First-principles data

RPBE gives a neutral missing Si atom (v_Si) (4-fold site) in Si2CGe (R3m, #160) (28-atom cell) an electronic density of states near the Fermi level (within about 0.4 eV) of 0.147 states/eV per atom.

LDA predicts that the (110) facet of GeSiO4 (C222_1, #20) (15.0 Å film) has a calculated bandgap of 4.12 eV.

PBE gives a sheet of Al4Ga2Se3S3 (remark: doubtful) an electron band mass of 0.52 m0.

PBEsol gives Al2Sc4InGaN8 (Cmmm, #65) an average distance from Ga to its 6 nearest neighbors of 2.193 Å.

Experiment gives HfO2 (monoclinic, P21/c) a band gap of 5.8 eV. HSE06@PBE gives t-hafnium oxide a calculated largest E_g near the Fermi energy of 6.442 eV and a calculated E_gap (HOMO-LUMO) of 6.442 eV.

PBEsol predicts that a neutral Tl-on-Al antisite in TlAlSSe (R3m) (28-atom cell) has an average outward movement of the atoms coordinating the defect site of 0.216 Å and a greatest distance moved by any host atom of 0.229 Å.

PBEsol gives Zn substituting for Al (Zn_Al) (next to 6 Al and 8 Ru) in Ru2Al3 (I4/mmm, #139) (1 in 15) an electronic density of states near the Fermi level (within about 0.4 eV) of 0.343 states/eV per atom.

revPBE predicts that CaY2Te2Se2 (P2/m, #10) (remark: doubtful: it includes the strain energy of another functional's geometry) has a heat of formation of -1.67 eV/atom.

HSE06@PBE predicts that an isolated sheet of InAlSe2 has a calculated bandgap of 2.56 eV.

r²SCAN gives Ba substituting for K (Ba_K) in cubic perovskite potassium magnesium hydride (1 in 8) (remark: doubtful) an energy of substitution of 0.29 eV.

In experiments on ZnSnO3 (R-3), the optical gap is 3.7 eV (at an unstated temperature, by optical absorption). r²SCAN gives ilmenite-type zinc metastannate (R-3, #148) a calculated largest E_g near the Fermi energy of 2.188 eV and a calculated E_gap (HOMO-LUMO) of 2.188 eV.

r²SCAN+D3(BJ) predicts that zirconium tetrachloride (P2/c, #13) (remark: doubtful) has a mean nearest-neighbour (NN) spacing of 2.393 Å.

PBE predicts that the (110) facet of HP3-silicon disulfide (9.7 Å film) has a calculated minimum direct band gap of 2.451 eV.

PBE predicts that the (001) facet of orthorhombic TaNi3 (9.1 Å film) has a WF of 4.38 eV.

LDA gives the (11-20) facet of InAlSb2 (P3m1, #156) (8.9 Å film) an electron affinity χ of 4.06 eV.

PBE predicts that the (100) surface of NiSb2 (Pnnm) (5.2 Å film) has a WF of 4.53 eV.

PW91 predicts that WRuO4 (Cmmm, #65) has an electronic density of states near the Fermi level (within about 0.2 eV) of 0.496 states/eV per atom, a Voigt–Reuss–Hill shear modulus of 103.0 GPa and a Young's modulus (Voigt–Reuss–Hill average) of 272.4 GPa.

PBEsol gives a (100)-oriented slab of protactinium diantimonide (about 9 Å thick, with P for the outermost Sb) an ionization energy of 4.38 eV.

HSE06 predicts that an isolated sheet of HfSSe has a calculated bandgap of 1.63 eV.

PBE gives Co substituting for Ni (Co_Ni) (next to 3 In, 2 Ni and 3 Sb) in Ni3In2Sb2 (Cm, #8) (6.67% Co) an electronic density of states near the Fermi level (within about 0.4 eV) of 0.511 states/eV per atom.

PBE gives a (11-20)-oriented slab of ScYN2 (about 8 Å thick) an ionization energy of 2.70 eV.

SevenNet-0 (machine-learned potential) predicts that W3MoSTe7 (Pm, #6) (remark: doubtful: it includes the strain energy of another functional's geometry) has a heat of formation of -0.24 eV/atom.

PBE+D3 gives the (11-20) facet of Cd2SeTe (P3m1, #156) (4.5 Å film) (remark: doubtful: it includes the strain energy of another functional's geometry) an E_surf of 0.30 J/m^2.

PBE gives NbSi3C4 (P3m1) a lattice parameter a of 3.145 Å and a unit-cell parameter c of 10.67 Å.